compound; space group; case; method; remark; result; expt.
ordered Mg1.75Zn0.25Sn; P-43m, #215; -; DFT (LDA); -; frequency of the lowest Γ-point optical mode (negative values denote imaginary frequencies) 32.25 cm⁻¹; -
MgO3Zn2; P3m1, #156; -; DFT-HSE06; -; calculated E_gap 3.0 eV; MgO3Zn2 (alloy, P63mc): band gap = 3.99 eV (film, optical transmission)
hafnium tungstate; C2/m, #12; -; rVV10; doubtful; mean atomic volume 16 Å³/atom; -
Cl3GeNa; R3c, #161; +2.25% biaxial strain in the (0001) plane; DFT-PBEsol; -; mean atomic volume 28 Å³/atom; -
fcc gold; -; +1.5% biaxial strain in the (111) plane; DFT-r2SCAN; doubtful: the k-mesh, or the interpolation on it, may be too coarse; mean atomic volume 18 Å³/atom; unstrained Au (Fm-3m): volume = 16.96 Å³/atom (diffraction)
TaZrC; P3m1; on the lattice of HfZrC; r²SCAN+rVV10; -; "basal-plane ρλ 10.20 10⁻¹⁶ Ω m²; ρ × λ parallel to the c axis 8.238 10⁻¹⁶ Ω m²"; -
Hf2Pd3Zn6Zr; Imm2, #44; -; DFT-HSE06; -; calculated E_gap 0.0 eV; -
Bi3Ge2O10Sb; P1, #1; -; DFT-PBEsol; -; "transverse sound velocity vt of the polycrystalline aggregate 2.329 km s⁻¹; ΘD (elastic) 316.1 K"; -
Al7P2As5; R3m; -; DFT-r2SCAN; -; heat of formation -0.7 eV/atom; -
CoMn; Pm-3m, #221; +3.6% biaxial strain in the (110) plane, other dimensions held; DFT-PBEsol; -; frequency of the lowest Γ-point optical mode (negative values denote imaginary frequencies) 222.8 cm⁻¹; -
I6LiRb2Y; Fm-3m, #225; on the lattice of Cs2LiYI6; WC; -; calculated minimum direct band gap 2.841 eV; -
HfP2Sr; R-3m, #166; -; DFT-r2SCAN; -; mean atomic volume 23 Å³/atom; -